First-principles data

## gamma-BrCu, +2% biaxial strain in the (111) plane
GFN1-xTB (tight binding) results
remark: without LO-TO splitting
highest zone-center phonon: 162 cm-1
lab value: unstrained BrCu (F-43m): highest zone-centre phonon = 138 cm⁻¹ (single crystal, 80 K, Raman)

## BrNaSiSr2 in P4mm, tetragonal, on the lattice of NaSr2SiI
HSEsol results
calculated band gap: 0.00 eV

## Ge2NbSi2Ti in C2, monoclinic, +1.6% biaxial strain in the (100) plane
DFT-r2SCAN results
density of states within about 0.2 eV of the Fermi level: 0.295 states/eV per atom

## S2Zr in P21/c, monoclinic, -0.75% uniaxial strain along [001]
DFT-PBEsol results
volume: 19.8 Å³/atom

## Cd2SeTe in P-4m2, +1% biaxial strain in the (001) plane
DFT-PBEsol results
volume: 31.3 Å³/atom

## wurtzite CdSe in P63mc, hexagonal
DFT-PBEsol results
elastic constant C33: 82.18 GPa
elastic constant C44: 12.67 GPa
Poisson's ratio (Hill average): 0.370
longitudinal speed of sound in a polycrystal: 3.574 km/s
transverse speed of sound in a polycrystal: 1.623 km/s
elastic Debye temperature: 178.8 K
lab value: C33 = 83.6 GPa (hexagonal), C44 = 13.17 GPa (hexagonal, single crystal, constant electric field), Poisson's ratio = 0.37, longitudinal speed of sound = 3.86 km/s (single crystal, 300 K, piezoelectrically active mode), transverse speed of sound = 1.54 km/s (300 K), Debye temperature = 180 K

## Ni5Pd2Pt in Cmmm, orthorhombic
EAM (force field) results
bulk modulus: 180 GPa

## CaZnO2 in P3m1, +2% biaxial strain in the (0001) plane, other dimensions held
DFT-PBEsol results
mean distance to the nearest neighbour: 2.269 Å
shortest distance from O to its first shell of neighbours: 2.226 Å
longest distance from O to its first shell of neighbours: 2.371 Å

## siderite (CFeO3) in R-3c, rhombohedral, on the lattice of MnCO3
DFT-r2SCAN results
mean distance to the nearest neighbour: 1.474 Å
mean distance from the Fe site to its 6 nearest neighbours: 2.182 Å

## CoTiZn2 in Fm-3m, cubic
DFT-PBE results
density of states within about 0.2 eV of the Fermi level: 0.595 states/eV per atom
mean Fermi velocity: 3.362 10⁵ m/s

## N2SiZn in R3m, rhombohedral
DFT-PBEsol results
hole mass (harmonic mean over directions): 0.560 m_e
shear modulus (Hill average): 93.57 GPa
Young's modulus (Hill average): 240.3 GPa
elastic constant C11: 335.7 GPa
elastic constant C12: 122.5 GPa

## Ag2CSr2Te in P-6m2, hexagonal
DFT-PBEsol results
remark: doubtful
density of states within about 0.2 eV of the Fermi level: 0.057 states/eV per atom

## Ba2ZrTiO6 in P4mm, +2% biaxial strain in the (001) plane, other dimensions held
DFT-PBE results
remark: doubtful
hole mass (harmonic mean over directions): 1.257 m_e

## CN7Ti4V4 in Amm2, orthorhombic
MACE-MPA-0 (machine-learned potential) results
volume: 9.1 Å³/atom

## ordered Sn0.5Si0.5C in P3m1, trigonal, -2.25% biaxial strain in the (0001) plane
RPBE+D3 results
energy relative to the unstrained cell: 17.87 meV/atom
mean in-plane stress, positive in tension: -9.793 GPa

## CdS3SeZn3 in P3m1, trigonal, on the lattice of MgZn3S3Se
PET-OMat-S (machine-learned potential) results
lowest optical phonon at the zone centre (negative if imaginary): 36.46 cm⁻¹

## W
DFT-PBE results
bulk modulus: 303 GPa
lab value: bulk modulus = 300 GPa (single crystal, from elastic constants)

## Cs2F6InNi in Fm-3m, cubic
DFT-r2SCAN results
magnetic moment: 0.10 μB/atom

## K2O6SbTa in P4/mmm, tetragonal, +2% uniaxial strain along [110]
DFT-r2SCAN results
mean transverse strain: -0.460 %

## Cu2O2Sr in I41/amd, tetragonal
DFT-PBE results
static dielectric constant: 15.8

## Ga4SSe2Te in Cm, monoclinic, +2.4% biaxial strain in the (001) plane
rev-vdW-DF2 results
longest distance from Se to its first shell of neighbours: 2.483 Å
strain normal to the (001) plane: -1.476 %

## NbO10Ta2V in Amm2, orthorhombic
MACE-MPA-0 (machine-learned potential) results
volume: 17.0 Å³/atom

## rock salt CaSe, +2.25% shear strain between [001] and [110]
DFT-PBEsol results
energy relative to the unstrained cell: 1.083 meV/atom
shear stress: 0.610 GPa

## Ta3Al3C5 in P63/mmc
SevenNet-0 (machine-learned potential) results
formation energy: -0.40 eV/atom